Calculated properties

* Nb2Mo5 (Fmmm), +1% strain applied along the [100] axis: DFT-PBEsol largest Mo–ligand distance in the first coordination shell 3.196 Å, ⟨ε_⊥⟩ -0.265 %
* H4NF Ih: DFT (r2SCAN) volume 10.1 A^3/atom [experiment: volume = 10.17 Å³/atom (diffraction)]
* PtCoO2 (R-3m), at 3 GPa: DFT-PBEsol lattice constant a 2.794 Å, unit-cell edge length c 17.70 Å, density ρ 11.90 g/cm3, mean NN distance 1.906 Å, minimum first-shell coordination distance d_min of Co 1.880 Å, largest Co–ligand distance in the first coordination shell 1.880 Å [experiment: PtCoO2 (delafossite, R-3m) at ambient pressure: a = 2.823, c = 17.808 Å (hexagonal setting, powder XRD)]
* LiMg14Hf (Amm2): DFT-PBEsol heat of formation 0.05 eV per atom
* CoFe2Pt4Ni5 (Pmm2): DFT (LDA) volume 11.9 A^3/atom
* chalcopyrite CuAlS2: PBEsol0 calculated band-gap energy 3.72 eV [experiment: band gap = 3.45 eV]
* Ga2AlAs2Sb (I-4m2): DFT (r2SCAN) (remark: doubtful: it includes the strain energy of another functional's geometry) heat of formation -0.41 eV per atom
* CuO2 (Fd-3m): MACE-MPA-0 (machine-learned potential) volume 11.6 A^3/atom [experiment: CuO2 (Fmmm): volume = 18.93 Å³/atom (diffraction)]
* P3-type NaCoO2: MACE-MPA-0 (machine-learned potential) volume 10.1 A^3/atom
* AuCu3-type ThSn3 (Pm-3m), -1% biaxial strain in the (001) plane: DFT-PBEsol (remark: without LO-TO splitting) ω_max(Γ) 145 cm^-1
* Au5Sb (R32), biaxial ε_∥ = +1.6%, (0001) plane: DFT-PBEsol direction-averaged in-plane stress σ_ip (positive for tension) 1.326 GPa
* Ba2ZrSnO6 (Fm-3m), shear strain of +2.4% between the [001] and [110] directions: DFT-PBEsol mean high-frequency relative permittivity 4.684, long-wavelength refractive index n_∞ averaged over polarisation directions 2.164
* RuNi2Si (Fm-3m), on the lattice of RuNi2Ge: WC density of states within about 0.2 eV of the Fermi energy 1.306 states/eV per atom, mean Fermi velocity ⟨v_F⟩ 1.654 10⁵ m/s, maximum spin magnetic moment on a single atom 0.000 μB
* K2AgF4 (I4/mmm), biaxial ε_∥ = +1.5%, (110) plane: DFT-PBEsol density of states within about 0.2 eV of the Fermi energy 0.384 states/eV per atom, strain-induced change in total energy 0.716 meV per atom, direction-averaged in-plane stress σ_ip (positive for tension) 0.609 GPa
* Cd2PI (R3m), +1% strain applied along the [1-100] axis: DFT (LDA) strain-induced change in total energy 0.515 meV per atom, axial stress under uniaxial loading (tensile positive) 0.555 GPa
* AuZr2 (I4/mmm): DFT (r2SCAN) volume 21.1 A^3/atom [experiment: volume = 20.52 Å³/atom (diffraction)]